{"compound": "GaCsC2S6", "space_group": "R-3", "method": "HSE12s", "computed energy band gap [eV]": 1.49}
{"compound": "Mg4CsPAs2", "space_group": "P4/mmm", "method": "HSE", "computed energy band gap [eV]": 1.96}
{"compound": "CuSCO3F3", "space_group": "R-3", "method": "HSE06+D3(BJ)", "computed energy band gap [eV]": 4.13}
{"compound": "GaAl3N3As", "space_group": "Cm", "system": "at 6 GPa", "method": "GGA-PBEsol", "computed energy band gap [eV]": 0.00}
{"compound": "Ta2NbC2", "space_group": "R-3m", "method": "HSE", "computed energy band gap [eV]": 0.00}
{"compound": "ScGa5InSb7", "space_group": "R3m", "method": "SG4", "remark": "doubtful: the gap is so narrow that the bands may be crossed or inverted", "computed energy band gap [eV]": 0.07}
{"compound": "GaAlLi2I8", "space_group": "C2", "system": "+1.5% uniaxial strain parallel to [001]", "method": "r²SCAN", "computed energy band gap [eV]": 3.16}
{"compound": "Ga3BP3Sb", "space_group": "Amm2", "system": "same cell size and shape as Al3BP3Sb", "method": "HSEsol+SOC", "computed energy band gap [eV]": 1.34}
{"compound": "Cd3Hg2S5", "space_group": "R3m", "system": "-3% uniaxial strain along [0001]", "method": "WC", "remark": "doubtful: the gap is so narrow that the bands may be crossed or inverted", "computed energy band gap [eV]": 0.13}
{"compound": "CuSrSF", "space_group": "P4/nmm", "method": "optB88-vdW", "computed energy band gap [eV]": 1.59, "expt.": "band gap 3.1 eV"}
{"compound": "RhKRb2F6", "space_group": "Fm-3m", "method": "B1WC", "computed energy band gap [eV]": 4.25}
{"compound": "Mg3Mn2HgS6", "space_group": "P3m1", "method": "LDA+U", "remark": "not the ground state", "computed energy band gap [eV]": 1.10}
{"compound": "ε-Hf3N2", "method": "r²SCAN", "computed energy band gap [eV]": 0.00}
{"compound": "NiPtHf2Ge2", "space_group": "R3m", "system": "same cell size and shape as Ti2PtNiGe2", "method": "HSE", "computed energy band gap [eV]": 1.15}
{"compound": "AgPtRu2", "space_group": "Pmmm", "method": "r²SCAN", "computed energy band gap [eV]": 0.00}
{"compound": "La3FeBi", "space_group": "R3m", "system": "+1% biaxial strain in the (0001) plane", "method": "HSE12s+SOC", "computed energy band gap [eV]": 0.00}
{"compound": "AlGaCdSSe3", "space_group": "P1", "system": "(001) biaxial strain, ε = +1%", "method": "HSE", "computed energy band gap [eV]": 2.89}
{"compound": "Y4Sb2S3", "space_group": "P-3m1", "method": "r2SCAN+D3(BJ)", "computed energy band gap [eV]": 0.00}
{"compound": "AgSc4AlSe8", "space_group": "P-42m", "method": "HSE", "computed energy band gap [eV]": 2.58}
{"compound": "GaTiLu", "space_group": "P4/nmm", "method": "r²SCAN", "computed energy band gap [eV]": 0.00}
{"compound": "InTe", "space_group": "R-3m", "method": "HSE06+D3(BJ)", "computed energy band gap [eV]": 0.91, "expt.": "InTe (tetragonal TlSe-type, I4/mcm): band gap 0.4 eV (77 K, scanning tunnelling spectroscopy)"}
{"compound": "Al2GaInSbAs3", "space_group": "Cm", "method": "HSE", "computed energy band gap [eV]": 1.02}
{"compound": "ZnMgHgS3", "space_group": "Cm", "method": "HSE", "computed energy band gap [eV]": 1.96}
{"compound": "Y2In2GaN5", "space_group": "R-3m", "system": "on the lattice of Sc2In2GaN5", "method": "HSE", "computed energy band gap [eV]": 2.71}
{"compound": "Zn6AuPdIr4", "space_group": "I4/mmm", "method": "LDA", "computed energy band gap [eV]": 0.00}
{"compound": "Na3KS4O10", "space_group": "Pm", "method": "HSE", "computed energy band gap [eV]": 4.78}
{"compound": "AlZnNiZr", "space_group": "P-3m1", "system": "same cell size and shape as ZrNiAuAl", "method": "BEEF-vdW", "computed energy band gap [eV]": 0.00}
{"compound": "AlCu2Pt", "space_group": "Pmm2", "method": "r²SCAN", "computed energy band gap [eV]": 0.00}
{"compound": "Ga2CuPd4Y", "space_group": "P4/mmm", "method": "HISS+SOC", "computed energy band gap [eV]": 0.00}
{"compound": "ZnPt3", "space_group": "I4/mmm", "system": "same cell size and shape as Ir3Zn", "method": "r2SCAN+SOC", "computed energy band gap [eV]": 0.00}
{"compound": "Fe2SnGe", "space_group": "Immm", "method": "r²SCAN", "computed energy band gap [eV]": 0.00}
{"compound": "B3N2P", "space_group": "Imm2", "system": "(100)-plane biaxial strain: -1.5%, cell clamped out of plane", "method": "HSE12s", "computed energy band gap [eV]": 1.67}